DFT results

At the r²SCAN level, the Sc-Zr-Ga compound ScZr₂Ga₂ in P4/mbm shows a Js of 0.12 T and a spin polarization at EF of 48 %.
At the r²SCAN level, the Fe-Pt compound Fe₂Pt₃ in Fdd2 shows a Js of 1.24 T and a spin polarization at EF of -51 %.
According to r2SCAN+rVV10, K₄Y₃PaS₈ (potassium yttrium protactinium sulfide) in R3̄m has a Js of 0.049 T and a spin polarization at EF of 71 %.
At the r2SCAN+U+rVV10 level, GdCrBr₆ (gadolinium chromium bromide) in C2 shows a Js of 0.19 T.
At the r²SCAN level, Y3Co8Ga in R3m shows a Js of 0.71 T and a spin polarization at EF of -43 %.
At the r²SCAN level, the Nb-Fe-Rh compound Nb₂FeRh₉ in P4/mmm shows a Js of 0.28 T and a spin polarization at EF of 11 %.
According to r²SCAN, Ba3SrCa4 in I4/mmm has a Js of 0.001 T and a spin polarization at EF of 9 %.
At the r²SCAN level, IrPd8 in I4/mmm shows a Js of 0.38 T and a spin polarization at EF of -50 %.
According to r2SCAN+rVV10, AgAl2Se4 in I-4 has a Js of 0.058 T and a spin polarization at EF of -3 %.
At the r²SCAN level, CeCu₂GdO₂S₂ in P4mm shows a Js of 0.55 T.
According to r2SCAN+rVV10, EuK₃P₂S₈ in P2₁ has a Js of 0.20 T and a spin polarization at EF of 84 %.
According to r²SCAN, the Co-Ru compound Co₃Ru in P6₃/mmc has a Js of 1.63 T and a spin polarization at EF of -32 %.
According to r²SCAN, the Y-Ni-Pd compound Y₈Ni₂Pd in C2/m has a Js of 0.037 T and a spin polarization at EF of 0.0 %.
At the r²SCAN level, Yb₂RhOsO₆ (ytterbium rhodium osmium oxide) in C2/m shows a Js of 0.30 T and a spin polarization at EF of -100 %.
According to r²SCAN, the Zr-Fe-Ir compound Zr₃Fe₈Ir in R3m has a Js of 1.21 T and a spin polarization at EF of -31 %.
At the r²SCAN level, the Ca-La-Pt compound Ca₂LaPt in Pnma shows a Js of 0.046 T and a spin polarization at EF of 10 %.
According to r2SCAN+rVV10, K₃NpTi₂Se₆ (potassium neptunium titanium selenide) in C2/m has a Js of 0.22 T.
At the r²SCAN level, Co₂GaGe (cobalt gallium germanide) in P4/mmm shows a Js of 0.36 T and a spin polarization at EF of 24 %.
At the r²SCAN level, MnCoNiSb in F-43m shows a Js of 1.27 T and a spin polarization at EF of -52 %.
According to r²SCAN, the Nb-V-Pt compound Nb₃V₃Pt₂ in Pmm2 has a Js of 0.055 T and a spin polarization at EF of 16 %.
According to r2SCAN+rVV10, Cs3La2NpTe6 in C2/m has a Js of 0.092 T.
According to r²SCAN, GdMnSi (gadolinium manganese silicide) in P4/nmm has a Js of 1.55 T and a spin polarization at EF of -11 %. As measured, GdMnSi (P4/nmm) has a saturation moment per atom of 1.667 μB (magnetisation).
According to r²SCAN, the La-Co-Zn compound La₃CoZn₂ in Pnma has a Js of 0.020 T and a spin polarization at EF of -1 %.
According to r2SCAN+rVV10, K₂CePa₂Se₆ (potassium cerium protactinium selenide) in C2/m has a Js of 0.13 T and a spin polarization at EF of 100 %.